Formula  Symmetry  Case  experiment  Functional  Remark  Result
Ag<sub>2</sub>Fe  Pnma, no. 62  -  -  PBEsol+DMFT  -  largest lasting magnetic moment of any d shell in the paramagnetic regime 2.398 Bohr magnetons; maximum instantaneous local moment of a d shell 2.662 Bohr magnetons
C<sub>2</sub>H<sub>4</sub>P<sub>4</sub>  Cc, no. 9  at a pressure of 3 GPa  -  r2SCAN+D3(BJ)  -  lowest zone-center optical phonon frequency (negative if imaginary) 50.21 cm-1
AgBiIn<sub>6</sub>  P4/mmm, no. 123  -  -  HSE  without LO-TO splitting  ω<sub>max</sub>(Γ) 105 cm-1
gold trichloride (AuCl<sub>3</sub>)  P2<sub>1</sub>/c, no. 14  -  -  r2SCAN+D3(BJ)  -  m<sub>e</sub>* 2.01 mₑ
Ag<sub>2</sub>Al<sub>2</sub>S<sub>3</sub>Te  C2, no. 5  uniaxial [001] strain of +1.6%, laterally clamped  -  HSE  -  calculated E<sub>g</sub>^dir 2.638 eV; E<sub>strain</sub> 1.343 meV per atom; σ (uniaxial, tension positive) 1.207 GPa
C<sub>8</sub>H<sub>18</sub>N<sub>2</sub>Te<sub>4</sub>  C2/m, no. 12  +1.5% biaxial strain parallel to (100), zero out-of-plane strain  -  rVV10  -  m<sub>e</sub>* 1.22 mₑ
C<sub>3</sub>I<sub>3</sub>N<sub>3</sub>  R-3c, no. 167  at a pressure of 4.5 GPa  -  HSE06+D3  -  average volume per atom 18.3 Å3/atom
C<sub>5</sub>H<sub>11</sub>NO<sub>2</sub>  P2<sub>1</sub>/c, no. 14  -  -  r2SCAN+D3(BJ)-ATM  -  m<sub>e</sub>* 1.53 mₑ
Ti4RhCo3  P4/mmm  -  -  MACE-MPA-0 (machine-learned potential)  without LO-TO splitting  ω<sub>max</sub>(Γ) 308 cm-1
Ni<sub>9</sub>ScY<sub>2</sub>  R-3m, no. 166  at a pressure of 6 GPa  -  r²SCAN  -  magnetic moment per atom 0.14 μB per atom
CCrN<sub>2</sub>Ti<sub>2</sub>  Fmm2, no. 42  at a pressure of 8 GPa  -  PBEsol+DMFT  -  largest lasting magnetic moment of any d shell in the paramagnetic regime 2.262 Bohr magnetons; maximum instantaneous local moment of a d shell 2.705 Bohr magnetons
Mn2Rh3Ge  P-3m1  at 6 GPa  -  GGA-PBEsol  -  lattice parameter along the a axis 4.199 angstrom; c-axis length 5.154 angstrom; density 10.37 g cm⁻³; mean distance to the closest neighbouring atom 2.565 angstrom; minimum first-shell distance around Rh 2.563 angstrom; distance from rhodium to the furthest atom in its first coordination sphere 2.587 angstrom
FePd<sub>5</sub>Sb  P4/mmm, no. 123  -2.25% [110] uniaxial strain  -  GGA-PBEsol  -  density of states within about 0.4 eV of the Fermi energy 0.542 states/eV per atom; maximum local spin moment 3.399 Bohr magnetons; E<sub>strain</sub> 4.689 meV per atom; σ (uniaxial, tension positive) -4.296 GPa
hafnium dioxide (HfO<sub>2</sub>)  Pbcn, no. 60  +1.5% [001] uniaxial strain  -  r²SCAN  doubtful: two programs disagree under PBEsol  reciprocal of the direction-averaged inverse hole effective mass 1.690 mₑ
Au<sub>2</sub>Ni<sub>5</sub>Sb  I4/mmm, no. 139  cell parameters taken from Ni<sub>5</sub>Mn<sub>2</sub>Sb  -  OFR2  -  calculated band-gap energy 0.00 eV
C<sub>7</sub>H<sub>3</sub>F<sub>2</sub>N  P2<sub>1</sub>/m, no. 11  at a pressure of 1 GPa  C7H3F2N (P21/m) at ambient pressure: volume 11.80 Å³/atom (172 K, diffraction)  HSE06+D3(BJ)  -  average volume per atom 10.8 Å3/atom
Pd2Pt6In  Imm2  +1.5% biaxial strain in the (100) plane  -  HSE  -  calculated band-gap energy 0.00 eV
wurtzite-stannite CZGS  Pmn2<sub>1</sub>, no. 31  +1.6% [010] uniaxial strain  -  TASK  -  m<sub>e</sub>* 0.29 mₑ
CCuNO  Cm, no. 8  uniaxial [010] strain of +3.6%, laterally clamped  -  GGA-PBEsol  -  m<sub>e</sub>* 1.38 mₑ
C<sub>2</sub>FeY  P4/nmm, no. 129  -  -  PET-OMat-S (machine-learned potential)  -  G<sub>VRH</sub> 88.13 GPa; E<sub>Hill</sub> 224.8 GPa; elastic modulus C<sub>11</sub> 285.7 GPa; elastic modulus C<sub>12</sub> 121.2 GPa; elastic modulus C<sub>13</sub> 97.92 GPa; elastic modulus C<sub>33</sub> 298.4 GPa
PtS<sub>3</sub>Se<sub>3</sub>Sn<sub>2</sub>  P3m1, no. 156  +0.5% [1-100] uniaxial strain  -  r2SCAN+D3(BJ)  -  E<sub>strain</sub> 0.225 meV per atom; σ (uniaxial, tension positive) 0.629 GPa
Al<sub>8</sub>Ir  I4/mmm, no. 139  -  -  r²SCAN  -  density 4.947 g cm⁻³; mean distance to the closest neighbouring atom 2.707 angstrom; lattice parameter along the a axis 8.360 angstrom; c-axis length 3.919 angstrom; average distance from the Ir site to its 12 nearest neighbors 2.727 angstrom
TiSi2O6  C2  -  -  GGA-PBEsol  -  low-frequency dielectric constant 5.6
α-lead monoxide  -  +2% [100] uniaxial strain  unstrained PbO (P4/nmm): smallest direct gap 2.84 eV (300 K, optical absorption)  HSE  -  calculated E<sub>g</sub>^dir 3.295 eV; reciprocal of the direction-averaged inverse hole effective mass 1.638 mₑ
AuZn5  P21/m  -  -  DFT-LDA  -  calculated band-gap energy 0.00 eV
In3Al2P5  R3m  -3% biaxial strain in the (11-20) plane  -  PET-OMat-S (machine-learned potential)  -  average volume per atom 23.2 Å3/atom
Al<sub>3</sub>AsS<sub>2</sub>Se  Cm, no. 8  -  -  rev-vdW-DF2  -  average volume per atom 20.8 Å3/atom
CGaW<sub>2</sub>  R3m, no. 160  cell parameters taken from Nb<sub>2</sub>GaC  -  r²SCAN  -  bulk modulus B<sub>0</sub> 130 GPa
AuPd<sub>3</sub>Y<sub>2</sub>  P4mm, no. 99  -  -  GGA-PBEsol  -  average volume per atom 18.9 Å3/atom
AgAl<sub>4</sub>Cu<sub>3</sub>O<sub>8</sub>  R-3m, no. 166  -  -  GGA-PBEsol  -  elastic modulus C<sub>33</sub> 556.1 GPa; elastic modulus C<sub>44</sub> 34.99 GPa; ν<sub>VRH</sub> 0.308; longitudinal sound speed in the polycrystalline material 7.201 km/s; isotropic aggregate V<sub>S</sub> 3.791 km/s; θ<sub>D</sub> from elastic constants 582.6 K
MoO<sub>8</sub>V<sub>2</sub>  Cmm2, no. 35  -1.5% [100] uniaxial strain  unstrained MoO8V2 (Cmm2): volume 13.18 Å³/atom (diffraction)  PET-MAD-S 1.6 (machine-learned potential)  -  average volume per atom 13.3 Å3/atom
GaLi<sub>7</sub>  P-1, no. 2  -  -  r²SCAN  -  density of states within about 0.2 eV of the Fermi energy 0.347 states/eV per atom